Q: What does r2SCAN+rVV10 give for Cs2BeGeTe4 (C2/c)?
A: The κ_L along the highest-κ direction at 300 K (r2SCAN, BTE) is 0.66 W/(m·K).

Task: estimate the r2SCAN result for orthorhombic ZrSnO4 (Cmmm, No. 65) (temperature: 300).
Answer: κ_L along the highest-κ direction at 300 K (r2SCAN, BTE) 39.33 W/(m·K), lattice contribution to the thermal conductivity at 300 K (directional average, single isotope per element, r2SCAN + BTE) 30.30 W/(m·K), four-phonon contribution to the total scattering rate of heat-carrying phonons at 300 K (BTE, r2SCAN) 3.8 %, MFP below which phonons contribute 50% of κ_lat at 300 K (r²SCAN, BTE) 64.1 nm, κ_lat along the a axis at 300 K from the phonon Boltzmann equation in r2SCAN 25.35 W/(m·K) and lattice contribution to the thermal conductivity along b at 300 K (Boltzmann transport, r2SCAN meta-GGA) 23.66 W/(m·K)

Task: estimate the r2SCAN result for rhombohedral NiGa12O19 (R-3, No. 148) (temperature: 300) (remark: without scattering by spins).
Answer: κ_L along the highest-κ direction at 300 K (r2SCAN, BTE) 8.12 W/(m·K), lattice contribution to the thermal conductivity at 300 K (directional average, single isotope per element, r2SCAN + BTE) 7.63 W/(m·K), κ_lat along the a axis at 300 K from the phonon Boltzmann equation in r2SCAN 7.33 W/(m·K), lattice contribution to the thermal conductivity along b at 300 K (Boltzmann transport, r2SCAN meta-GGA) 7.33 W/(m·K) and lattice thermal conductivity along the c axis at 300 K (BTE, r2SCAN) 8.12 W/(m·K)

Task: estimate the r2SCAN result for RhSbTe (P213) (temperature: 300).
Answer: κ_L along the highest-κ direction at 300 K (r2SCAN, BTE) 16.40 W/(m·K), lattice contribution to the thermal conductivity at 300 K (directional average, single isotope per element, r2SCAN + BTE) 17.28 W/(m·K), four-phonon contribution to the total scattering rate of heat-carrying phonons at 300 K (BTE, r2SCAN) 5.7 %, MFP below which phonons contribute 50% of κ_lat at 300 K (r²SCAN, BTE) 74.2 nm, κ_lat along the a axis at 300 K from the phonon Boltzmann equation in r2SCAN 16.40 W/(m·K) and lattice contribution to the thermal conductivity along b at 300 K (Boltzmann transport, r2SCAN meta-GGA) 16.40 W/(m·K)

Task: estimate the r2SCAN result for tetragonal SnGe2Si (I-42d, No. 122).
Answer: κ_L along the highest-κ direction at 300 K (r2SCAN, BTE) 30.38 W/(m·K)

Task: estimate the r2SCAN result for tetragonal AlSbO4 (I4_1md, No. 109) (temperature: 300).
Answer: κ_L along the highest-κ direction at 300 K (r2SCAN, BTE) 31.10 W/(m·K), lattice contribution to the thermal conductivity at 300 K (directional average, single isotope per element, r2SCAN + BTE) 28.72 W/(m·K), four-phonon contribution to the total scattering rate of heat-carrying phonons at 300 K (BTE, r2SCAN) 2.1 %, MFP below which phonons contribute 50% of κ_lat at 300 K (r²SCAN, BTE) 81.1 nm, κ_lat along the a axis at 300 K from the phonon Boltzmann equation in r2SCAN 27.21 W/(m·K) and lattice contribution to the thermal conductivity along b at 300 K (Boltzmann transport, r2SCAN meta-GGA) 27.21 W/(m·K)

Task: estimate the r2SCAN+rVV10 result for rhombohedral CaCo2GeO6 (R-3, No. 148) (temperature: 300).
Answer: κ_L along the highest-κ direction at 300 K (r2SCAN, BTE) 34.04 W/(m·K), lattice contribution to the thermal conductivity at 300 K (directional average, single isotope per element, r2SCAN + BTE) 26.22 W/(m·K), four-phonon contribution to the total scattering rate of heat-carrying phonons at 300 K (BTE, r2SCAN) 2.8 %, MFP below which phonons contribute 50% of κ_lat at 300 K (r²SCAN, BTE) 61.1 nm, κ_lat along the a axis at 300 K from the phonon Boltzmann equation in r2SCAN 34.04 W/(m·K) and lattice contribution to the thermal conductivity along b at 300 K (Boltzmann transport, r2SCAN meta-GGA) 34.04 W/(m·K)

When AlSb (F-43m) is measured, the thermal conductivity is 0.6 W/(cm K) (298 K, lattice part).
Task: estimate the r2SCAN+rVV10 result for B3 AlSb (temperature: 300).
Answer: κ_L along the highest-κ direction at 300 K (r2SCAN, BTE) 56.25 W/(m·K), lattice contribution to the thermal conductivity at 300 K (directional average, single isotope per element, r2SCAN + BTE) 58.64 W/(m·K), four-phonon contribution to the total scattering rate of heat-carrying phonons at 300 K (dispersion-corrected r2SCAN) 21 %, MFP below which phonons contribute 50% of κ_lat at 300 K (r²SCAN, BTE) 324.6 nm, κ_lat along the a axis at 300 K from the phonon Boltzmann equation in r2SCAN 56.25 W/(m·K) and lattice contribution to the thermal conductivity along b at 300 K (Boltzmann transport, r2SCAN meta-GGA) 56.25 W/(m·K)

Experimentally, Cd0.5Zn0.5Te (alloy, F-43m) has a thermal conductivity of 2.473 W/(m K) (295 K, photopyroelectric diffusivity and effusivity).
Task: estimate the r2SCAN result for rhombohedral CdZnTe2 (R3m, No. 160) (temperature: 300).
Answer: κ_L along the highest-κ direction at 300 K (r2SCAN, BTE) 5.36 W/(m·K), lattice contribution to the thermal conductivity at 300 K (directional average, single isotope per element, r2SCAN + BTE) 5.36 W/(m·K), four-phonon contribution to the total scattering rate of heat-carrying phonons at 300 K (BTE, r2SCAN) 22.0 %, MFP below which phonons contribute 50% of κ_lat at 300 K (r²SCAN, BTE) 75.3 nm, κ_lat along the a axis at 300 K from the phonon Boltzmann equation in r2SCAN 5.36 W/(m·K) and lattice contribution to the thermal conductivity along b at 300 K (Boltzmann transport, r2SCAN meta-GGA) 5.36 W/(m·K)

Q: What does r2SCAN give for ZnSb2 (P21/c) (temperature: 300)?
A: The κ_L along the highest-κ direction at 300 K (r2SCAN, BTE) is 8.56 W/(m·K), the lattice contribution to the thermal conductivity at 300 K (directional average, single isotope per element, r2SCAN + BTE) is 6.72 W/(m·K), the four-phonon contribution to the total scattering rate of heat-carrying phonons at 300 K (BTE, r2SCAN) is 10.5 %, the MFP below which phonons contribute 50% of κ_lat at 300 K (r²SCAN, BTE) is 146.4 nm, the κ_lat along the a axis at 300 K from the phonon Boltzmann equation in r2SCAN is 5.77 W/(m·K) and the lattice contribution to the thermal conductivity along b at 300 K (Boltzmann transport, r2SCAN meta-GGA) is 5.78 W/(m·K).

Q: What does r2SCAN give for cubic CdZnI4 (P-43n, No. 218) (temperature: 300)?
A: The κ_L along the highest-κ direction at 300 K (r2SCAN, BTE) is 0.20 W/(m·K), the lattice contribution to the thermal conductivity at 300 K (directional average, single isotope per element, r2SCAN + BTE) is 0.20 W/(m·K), the four-phonon contribution to the total scattering rate of heat-carrying phonons at 300 K (BTE, r2SCAN) is 26.0 %, the MFP below which phonons contribute 50% of κ_lat at 300 K (r²SCAN, BTE) is 13.9 nm, the κ_lat along the a axis at 300 K from the phonon Boltzmann equation in r2SCAN is 0.20 W/(m·K) and the lattice contribution to the thermal conductivity along b at 300 K (Boltzmann transport, r2SCAN meta-GGA) is 0.20 W/(m·K).

Task: estimate the r2SCAN result for Ca3N2 (R-3c).
Answer: κ_L along the highest-κ direction at 300 K (r2SCAN, BTE) 8.21 W/(m·K)

Q: What does r2SCAN give for trigonal Mg2Ta2V2O9 (P-3c1, No. 165) (temperature: 300) (remark: without scattering by spins)?
A: The κ_L along the highest-κ direction at 300 K (r2SCAN, BTE) is 9.13 W/(m·K), the lattice contribution to the thermal conductivity at 300 K (directional average, single isotope per element, r2SCAN + BTE) is 9.10 W/(m·K), the κ_lat along the a axis at 300 K from the phonon Boltzmann equation in r2SCAN is 9.13 W/(m·K), the lattice contribution to the thermal conductivity along b at 300 K (Boltzmann transport, r2SCAN meta-GGA) is 9.13 W/(m·K) and the lattice thermal conductivity along the c axis at 300 K (BTE, r2SCAN) is 8.91 W/(m·K).

Task: estimate the r2SCAN+rVV10 result for Mg3HgSe4 (P-43m).
Answer: κ_L along the highest-κ direction at 300 K (r2SCAN, BTE) 3.04 W/(m·K) and r²SCAN+vdW ratio κ_ph(50 nm grains)/κ_ph(bulk) at 300 K 63 %

Q: What does r2SCAN give for monoclinic Cu2B2Se3S (C2, No. 5)?
A: The κ_L along the highest-κ direction at 300 K (r2SCAN, BTE) is 7.54 W/(m·K).

Q: What does r2SCAN+rVV10 give for tetragonal MgCdGe2As4 (I-4, No. 82)?
A: The κ_L along the highest-κ direction at 300 K (r2SCAN, BTE) is 8.64 W/(m·K).

Task: estimate the r2SCAN+rVV10 result for monoclinic Hg2GaTe3I (P2_1, No. 4) (temperature: 300).
Answer: κ_L along the highest-κ direction at 300 K (r2SCAN, BTE) 0.67 W/(m·K), lattice contribution to the thermal conductivity at 300 K (directional average, single isotope per element, r2SCAN + BTE) 0.55 W/(m·K), four-phonon contribution to the total scattering rate of heat-carrying phonons at 300 K (BTE, r2SCAN) 20.0 %, MFP below which phonons contribute 50% of κ_lat at 300 K (r²SCAN, BTE) 36.0 nm, κ_lat along the a axis at 300 K from the phonon Boltzmann equation in r2SCAN 0.55 W/(m·K) and lattice contribution to the thermal conductivity along b at 300 K (Boltzmann transport, r2SCAN meta-GGA) 0.47 W/(m·K)

Q: What does r2SCAN give for chalcopyrite BeSiN2 (temperature: 300, grain: 20)?
A: The κ_L along the highest-κ direction at 300 K (r2SCAN, BTE) is 204.64 W/(m·K), the lattice contribution to the thermal conductivity at 300 K (directional average, single isotope per element, r2SCAN + BTE) is 187.12 W/(m·K), the four-phonon contribution to the total scattering rate of heat-carrying phonons at 300 K (BTE, r2SCAN) is 2.2 %, the MFP below which phonons contribute 50% of κ_lat at 300 K (r²SCAN, BTE) is 178.8 nm, the κ_lat along the a axis at 300 K from the phonon Boltzmann equation in r2SCAN is 166.28 W/(m·K) and the lattice contribution to the thermal conductivity along b at 300 K (Boltzmann transport, r2SCAN meta-GGA) is 166.28 W/(m·K).

Q: What does r2SCAN give for chalcopyrite CuAlS2 (temperature: 300)?
A: The κ_L along the highest-κ direction at 300 K (r2SCAN, BTE) is 7.12 W/(m·K), the lattice contribution to the thermal conductivity at 300 K (directional average, single isotope per element, r2SCAN + BTE) is 7.07 W/(m·K), the four-phonon contribution to the total scattering rate of heat-carrying phonons at 300 K (BTE, r2SCAN) is 14.7 %, the MFP below which phonons contribute 50% of κ_lat at 300 K (r²SCAN, BTE) is 312.9 nm, the κ_lat along the a axis at 300 K from the phonon Boltzmann equation in r2SCAN is 7.12 W/(m·K) and the lattice contribution to the thermal conductivity along b at 300 K (Boltzmann transport, r2SCAN meta-GGA) is 7.12 W/(m·K).

Task: estimate the r2SCAN+rVV10 result for rhombohedral TlHg3Cd3GeSb3Se12 (R3, No. 146) (temperature: 300).
Answer: κ_L along the highest-κ direction at 300 K (r2SCAN, BTE) 0.26 W/(m·K), lattice contribution to the thermal conductivity at 300 K (directional average, single isotope per element, r2SCAN + BTE) 0.22 W/(m·K), four-phonon contribution to the total scattering rate of heat-carrying phonons at 300 K (BTE, r2SCAN) 21.1 %, MFP below which phonons contribute 50% of κ_lat at 300 K (r²SCAN, BTE) 1.8 nm, κ_lat along the a axis at 300 K from the phonon Boltzmann equation in r2SCAN 0.20 W/(m·K) and lattice contribution to the thermal conductivity along b at 300 K (Boltzmann transport, r2SCAN meta-GGA) 0.20 W/(m·K)

Q: What does r2SCAN give for hexagonal CeTa3Se6 (P6_322, No. 182) (temperature: 300) (remark: without scattering by spins)?
A: The κ_L along the highest-κ direction at 300 K (r2SCAN, BTE) is 7.00 W/(m·K), the lattice contribution to the thermal conductivity at 300 K (directional average, single isotope per element, r2SCAN + BTE) is 5.67 W/(m·K), the κ_lat along the a axis at 300 K from the phonon Boltzmann equation in r2SCAN is 7.00 W/(m·K), the lattice contribution to the thermal conductivity along b at 300 K (Boltzmann transport, r2SCAN meta-GGA) is 7.00 W/(m·K) and the lattice thermal conductivity along the c axis at 300 K (BTE, r2SCAN) is 2.68 W/(m·K).

Task: estimate the r2SCAN result for tetragonal Cu2MgSnSe4 (I-4, No. 82).
Answer: κ_L along the highest-κ direction at 300 K (r2SCAN, BTE) 4.67 W/(m·K)

Q: What does r2SCAN give for double perovskite Sr2AlTaO6 (temperature: 300)?
A: The κ_L along the highest-κ direction at 300 K (r2SCAN, BTE) is 9.44 W/(m·K), the lattice contribution to the thermal conductivity at 300 K (directional average, single isotope per element, r2SCAN + BTE) is 9.46 W/(m·K), the four-phonon contribution to the total scattering rate of heat-carrying phonons at 300 K (BTE, r2SCAN) is 15.4 %, the MFP below which phonons contribute 50% of κ_lat at 300 K (r²SCAN, BTE) is 7.0 nm, the κ_lat along the a axis at 300 K from the phonon Boltzmann equation in r2SCAN is 9.44 W/(m·K) and the lattice contribution to the thermal conductivity along b at 300 K (Boltzmann transport, r2SCAN meta-GGA) is 9.44 W/(m·K).

Q: What does r2SCAN+rVV10 give for monoclinic Rb3Ag2GaS4 (P2_1/c, No. 14) (temperature: 300)?
A: The κ_L along the highest-κ direction at 300 K (r2SCAN, BTE) is 0.45 W/(m·K), the lattice contribution to the thermal conductivity at 300 K (directional average, single isotope per element, r2SCAN + BTE) is 0.41 W/(m·K), the four-phonon contribution to the total scattering rate of heat-carrying phonons at 300 K (BTE, r2SCAN) is 17.2 %, the MFP below which phonons contribute 50% of κ_lat at 300 K (r²SCAN, BTE) is 10.9 nm, the κ_lat along the a axis at 300 K from the phonon Boltzmann equation in r2SCAN is 0.41 W/(m·K) and the lattice contribution to the thermal conductivity along b at 300 K (Boltzmann transport, r2SCAN meta-GGA) is 0.45 W/(m·K).